Experiment gives BaSe3 (P-421m) at ambient pressure a band gap of 1.6 eV (powder, optical absorption edge). optB88-vdW gives tetragonal barium triselenide (space group P-42_1m) (under 1 GPa) a calculated band-gap energy of 1.0 eV.
PBE0 gives GaAl2P3 (space group Imm2) (at 4 GPa) a calculated band-gap energy of 2.8 eV.
HSE06 gives NbWMo3 (space group Cmcm) a calculated band-gap energy of 0.0 eV.
r2SCAN gives La2Y2Ge2O (space group I4/mmm) (on the lattice of La2Y2Sn2O) a calculated band-gap energy of 0.0 eV.